At the hybrid DFT (HSE06) level, cubic Ba₁₆ScGa₇Nb₈O₄₈ (space group Fm-3m, No. 225) shows a calculated band gap E_g of 4.7 eV.
According to hybrid DFT (HSE06), rhombohedral ordered SnAs₀.₅P₀.₅ (space group R3m, No. 160) has a calculated band gap E_g of 0.7 eV.
At the hybrid DFT (HSE06) level, orthorhombic BaAl₂(CN₂)₄ (space group P2₁2₁2, No. 18) shows a calculated band gap E_g of 3.8 eV.
According to HSE06+D3, hexagonal gallium telluride (space group P6₃/mmc, No. 194) has a calculated band gap E_g of 0.6 eV. Experimentally, GaTe (P63/mmc) has a smallest direct gap of 1.45 eV (film, optical transmission).
According to hybrid DFT (HSE06), monoclinic LaNdRhIrO₆ (space group Cm, No. 8) (remark: 4f levels left out) has a calculated band gap E_g of 1.9 eV.
At the DFT (r2SCAN) level, Pa3Tc2RuSn3 (space group P-62m) shows a calculated band gap E_g of 0.0 eV.
According to hybrid DFT (HSE06), monoclinic Si₇P₈ (space group P2₁/m, No. 11) has a calculated band gap E_g of 1.8 eV.
According to hybrid DFT (HSE06), rhombohedral Hf₆CI₁₂ (space group R-3, No. 148) has a calculated band gap E_g of 0.7 eV.
According to hybrid DFT (HSE06), orthorhombic LaBN₂ (space group Cmc2₁, No. 36) has a calculated band gap E_g of 3.2 eV.
At the hybrid DFT (HSE06) level, tetragonal Be₂GeO₄ (space group I-4, No. 82) shows a calculated band gap E_g of 6.0 eV.
At the hybrid DFT (HSE06) level, ZnNi3O7 (space group R-3) shows a calculated band gap E_g of 2.7 eV.
According to r²SCAN+rVV10, SrTb2S4 (space group Pnma) (remark: 4f levels left out) has a calculated band gap E_g of 2.1 eV. In the lab, SrTb2S4 (Pnma) shows a band gap of 2.88 eV (orthorhombic).
According to DFT (r2SCAN), Pt2Nb3O7 (space group Pmma) has a calculated band gap E_g of 0.0 eV.
At the hybrid DFT (HSE06) level, tetragonal Ti₂TaFe₂NiAs₃ (space group I-4m2, No. 119) shows a calculated band gap E_g of 1.3 eV.
At the r²SCAN+U level, rhombohedral FeAu₂CrO₄ (space group R-3m, No. 166) shows a calculated band gap E_g of 0.9 eV.
At the r²SCANh level, BaTi(CN2)F4 (space group C2/m) shows a calculated band gap E_g of 2.9 eV.
At the DD-r²SCANH with spin-orbit coupling level, trigonal LaAcO₂Te (space group P3m1, No. 156) shows a calculated band gap E_g of 2.2 eV.
According to DFT (r2SCAN), GaGe2As (space group R3m) has a calculated band gap E_g of 0.6 eV.
According to r²SCAN+rVV10, orthorhombic silicon monoselenide (space group Cmc2₁, No. 36) has a calculated band gap E_g of 0.6 eV.
At the hybrid DFT (HSE06) level, P2S3 (space group P21) shows a calculated band gap E_g of 2.8 eV.
At the PBE0 level, HfO2 (space group Pnma) shows a calculated band gap E_g of 7.0 eV. As measured, HfO2 (phase not stated) has a band gap of 5.68 eV (approximate value).
According to DFT (r2SCAN), orthorhombic Sc₂NbB₅ (space group Pmma, No. 51) has a calculated band gap E_g of 0.0 eV.
According to DFT (r2SCAN), hexagonal BaLaGe₆ (space group P-6m2, No. 187) has a calculated band gap E_g of 0.0 eV.
At the r²SCANh level, triclinic Ag₃CuZnBeSi₂Se₇S (space group P1, No. 1) shows a calculated band gap E_g of 2.3 eV.
According to DFT-PBEsol, rhombohedral Ca₂Sc₃N₄ (space group R-3m, No. 166) has a calculated band gap E_g of 0.0 eV.
At the HSEsol level, Hg2GaSCl2 (space group C2/m) shows a calculated band gap E_g of 2.5 eV.
At the hybrid DFT (HSE06) level, rhombohedral ordered CdTe₀.₇₅S₀.₂₅ (space group R3m, No. 160) shows a calculated band gap E_g of 1.1 eV.
At the hybrid DFT (HSE06) level, Ca3FeN3 (space group P63/m) shows a calculated band gap E_g of 0.4 eV.
At the hybrid DFT (HSE06) level, orthorhombic Pb₃Ce₄Zr₃O₂₀ (space group Pmm2, No. 25) shows a calculated band gap E_g of 2.4 eV.
At the DFT (r2SCAN) level, monoclinic tin arsenide (space group C2/m, No. 12) shows a calculated band gap E_g of 0.3 eV.
According to hybrid DFT (HSE06), NiAs-type MgSe (space group P63/mmc) has a calculated band gap E_g of 3.4 eV. Measurements on MgSe (zincblende, F-43m) find a band gap of 4.0 eV.
At the HSE06+D3 level, rhombohedral Na₃VOS₃ (space group R3m, No. 160) shows a calculated band gap E_g of 2.2 eV.